We ran DFT-PBEsol on Pb2HfZrO6 in Fm-3m (remark: without LO-TO splitting) and found that its highest phonon wavenumber at q = 0 (without LO–TO splitting) is 847 cm-1. We ran DFT-PBEsol on GeBiSbTe4 in C2/m and found that its cell parameter a is 26.45 angstrom, its unit-cell parameter b is 4.258 angstrom, its lattice parameter c is 7.396 angstrom, its crystal density is 7.322 g/cm^3, its mean nearest-neighbor separation is 2.985 angstrom and its β angle of the conventional unit cell is 95.51 deg. When Ba2ZrSnO6 (barium zirconium tin oxide) in #225 (constrained to the Ba2TiSnO6 lattice) is calculated with DFT-PBE, the mean nearest-neighbor separation is 2.221 angstrom and the average Zr-site bond length (6 nearest neighbors) is 2.062 angstrom. When rock-salt ZnTe is calculated with r2SCAN+D3(BJ), the density of states within about 0.4 eV of the Fermi energy is 0.358 states/eV per atom. We ran non-SCC DFTB+LJ (tight binding) on 3R-MoS2 in #160 (under biaxial strain of +1% in the (0001) plane, other dimensions fixed) and found that its reciprocal of the direction-averaged inverse hole effective mass is 0.619 m0. Measurements on unstrained MoS2 (2H, P63/mmc) find a hole mass of 0.8 m_e (in the basal plane, 20 K, ARPES). We ran CHGNet 0.3.0 (machine-learned potential) on delta-WC (constrained to the WN lattice) (remark: without LO-TO splitting) and found that its highest phonon wavenumber at q = 0 (without LO–TO splitting) is 399 cm-1. We ran DFT-PBEsol on GeSi2C2Sn in #156 and found that its density of states within about 0.4 eV of the Fermi energy is 0.118 states/eV per atom. When the Ni-Ag-In compound NiAg2In in #156 (at 6 GPa) is calculated with DFT-PBEsol, the cell parameter a is 2.904 angstrom, the lattice parameter c is 8.571 angstrom, the crystal density is 10.33 g/cm^3, the mean nearest-neighbor separation is 2.645 angstrom, the shortest Ag–neighbor distance in the first coordination shell is 2.610 angstrom and the longest Ag bond length in the first coordination shell is 2.904 angstrom.